[r2SCAN] MnO6RaSe [No. 149], P = 6 GPa: maximum atom-resolved spin moment = 2.754 μB
[PBEsol] rhombohedral FeLaO3 [No. 167], uniaxial strain ε = +1% along [11-20]: maximum atom-resolved spin moment = 2.429 μB [measured: unstrained FeLaO3 (Pnma): ordered moment 4.65 μB (for Fe, 43 K, neutron powder diffraction)]